Compound	Space group	experiment	Theory	Average volume per atom [A^3/atom]
SnCSi6	R3m	-	PBE	19.1
hexagonal AlCoGaZr6	P-6	-	MACE-MPA-0 (machine-learned potential)	19.9
trigonal Co7Rh3Ru2	P321	-	SevenNet-0 (machine-learned potential)	12.3
monoclinic HfSi2Ti	P21/m	-	PBE	16.1
orthorhombic BaCaO6Zr2	Imm2	-	MACE-MPA-0 (machine-learned potential)	14.5
tetragonal NbO6ScSr2	P4/mmm	-	PBE	13.6
tetragonal In5P3Sb2	I-4m2	-	PBEsol	28.8
tetragonal Ba2O6SnTi	P4/mmm	-	SevenNet-0+D3(BJ) (machine-learned potential)	13.6
rhombohedral Co9MoTa2	R-3m	-	EAM (force field)	12.2
cubic As4BGa3	P-43m	-	MACE-MPA-0 (machine-learned potential)	21.1
epsilon-FeSi-type NiSi	-	NiSi (Pnma): volume = 12.10 Å³/atom (diffraction)	PBE	11.5
monoclinic AsGa2In2Sb3	Cm	-	r²SCAN	30.3
orthorhombic Al2As3In2P	Pmm2	-	PET-OMAD-S (machine-learned potential)	24.7
monoclinic F2HfO2Zn	Cm	-	PBEsol	11.0
cubic AgPb	Pm-3m	-	EAM (force field)	23.1
Al4PAsSb2	R3m	-	MACE-MPA-0 (machine-learned potential)	25.5